{"formula": "Rb8SnGeS8", "sg": "F-43m, #216", "case": "+1.5% axial strain in the [001] direction", "xc": "DFT (PBEsol)", "ρ_calc [g/cm³]": 3.207, "nearest-neighbor distance averaged over all atoms [Å]": 2.756, "smallest first-neighbour distance of tin [Å]": 2.406, "maximum first-shell Sn–neighbour separation r_max [Å]": 2.406, "average Poisson strain [%]": -0.315}
{"formula": "CoFe", "sg": "Amm2, #38", "case": "(100)-plane biaxial strain: +1.2%", "xc": "EAM (force field)", "volume [Å³/atom]": 11.5, "expt.": "unstrained CoFe (Pm-3m): volume = 11.66 Å³/atom (diffraction)"}
{"formula": "Al2AsSb", "sg": "P-4m2, #115", "xc": "WC", "CBM effective mass [mₑ]": 0.13}
{"formula": "TaNbN2", "sg": "Pmm2, #25", "case": "(001)-plane biaxial strain: +1%", "xc": "PET-OMat-S (machine-learned potential)", "volume [Å³/atom]": 11.2}
{"formula": "ScZnTlC2", "sg": "P-4m2, #115", "xc": "DFT (PBE)", "remark": "doubtful", "mean density of states in a window of roughly ±0.2 eV centred on EF [states/eV per atom]": 0.238}
{"formula": "InGa3Sb4", "sg": "P3m1, #156", "case": "(0001)-plane biaxial strain: +1.5%", "xc": "PET-OMat-S (machine-learned potential)", "volume [Å³/atom]": 32.4}
{"formula": "SnGe4SeTe4", "sg": "Cm, #8", "case": "(010)-plane biaxial strain: -1%", "xc": "r2SCAN meta-GGA", "maximum first-shell Te–neighbour separation r_max [Å]": 3.325, "relative change in the (010) interplanar spacing [%]": 0.446}
{"formula": "2H-aluminum phosphide", "xc": "DFT (PBEsol)", "static k value": 10.7, "expt.": "AlP (F-43m): static permittivity = 9.8 (compilation)"}
{"formula": "MgMnVO4", "sg": "Cmcm, #63", "xc": "PBE+U", "maximum atom-resolved spin moment [μB]": 4.530}
{"formula": "tetrataenite (NiFe)", "case": "at 1.5 GPa", "xc": "DFT (PBE)", "volume [Å³/atom]": 11.3, "expt.": "NiFe (P4/mmm) at ambient pressure: volume = 11.49 Å³/atom (diffraction)"}
{"formula": "Cs2BiVO4", "sg": "C2, #5", "xc": "PET-OMat-S+D3(BJ) (machine-learned potential)", "remark": "without LO-TO splitting", "highest Γ-point phonon frequency [cm⁻¹]": 585}
{"formula": "Ge7Si3", "sg": "R3m, #160", "xc": "SevenNet-l3i5 (machine-learned potential)", "minimum optical phonon frequency ω_min at the Γ point (imaginary modes negative) [cm⁻¹]": 48.49}
{"formula": "RuO4", "sg": "P-43n", "case": "+2.4% biaxial strain in the (111) plane", "xc": "PET-MAD-S 1.6+D3(BJ) (machine-learned potential)", "volume [Å³/atom]": 15.6}
{"formula": "GeBiSbTe4", "sg": "I-4m2, #119", "xc": "r2SCAN meta-GGA", "formation energy from the elements [eV/atom]": -0.02}
{"formula": "WMoMnB2", "sg": "Cmmm", "xc": "DFT (PBEsol)", "ρ_calc [g/cm³]": 11.40, "nearest-neighbor distance averaged over all atoms [Å]": 2.128, "cell parameter a [Å]": 8.114, "b lattice parameter [Å]": 8.129, "length of lattice vector c [Å]": 3.148, "mean bond length between the Mn site and its 4 nearest neighbours [Å]": 2.310}
{"formula": "rocksalt cadmium telluride", "xc": "DFT-LDA", "second-order elastic constant C44 [GPa]": 17.13, "ν (Hill average)": 0.326, "vL (polycrystal) [km s⁻¹]": 3.537, "S-wave velocity of the polycrystalline material [km s⁻¹]": 1.796, "θD from the mean sound velocity [K]": 200.7, "expt.": "CdTe (F-43m): longitudinal speed of sound = 3.08 km/s, Debye temperature = 158 K; CdTe (zincblende, F-43m): Poisson's ratio = 0.41, transverse speed of sound = 1.7 km/s (300 K)"}
{"formula": "Bi4SeTe5", "sg": "Cm", "xc": "DFT-LDA", "formation energy from the elements [eV/atom]": -0.18}
{"formula": "AuCuSn2", "sg": "Imm2, #44", "case": "(100) biaxial strain, ε∥ = +3%, ε⊥ = 0", "xc": "DFT (PBE)", "nearest-neighbor distance averaged over all atoms [Å]": 2.752, "smallest first-neighbour distance of gold [Å]": 2.752, "maximum first-shell Au–neighbour separation r_max [Å]": 2.980}
{"formula": "Rb2Au2Zr2PN3", "sg": "Fmm2, #42", "xc": "vdW-DF-cx", "volume [Å³/atom]": 25.0}
{"formula": "GaAlSe3", "sg": "C2/m", "xc": "rev-vdW-DF2", "remark": "doubtful: the gap is so narrow that the bands may be inverted", "CBM effective mass [mₑ]": 0.07}
{"formula": "Ga2AlN3", "sg": "P3m1, #156", "case": "(0001)-plane biaxial strain: +3%", "xc": "DFT (PBEsol)", "volume [Å³/atom]": 11.6}
{"formula": "In3PAsSb", "sg": "P3m1", "xc": "PET-MAD-S 1.6 (machine-learned potential)", "formation energy from the elements [eV/atom]": -0.29}
{"formula": "GaIn4P4As", "sg": "R3m, #160", "xc": "DFT (PBEsol)", "minimum optical phonon frequency ω_min at the Γ point (imaginary modes negative) [cm⁻¹]": 35.01}
{"formula": "GaAlN2", "sg": "P3m1, #156", "case": "-1% axial strain in the [1-100] direction", "xc": "PET-MAD-S 1.6 (machine-learned potential)", "energy difference ΔE with respect to the unstrained lattice [meV/atom]": 1.149, "stress along the uniaxial loading direction (positive for tension) [GPa]": -3.246}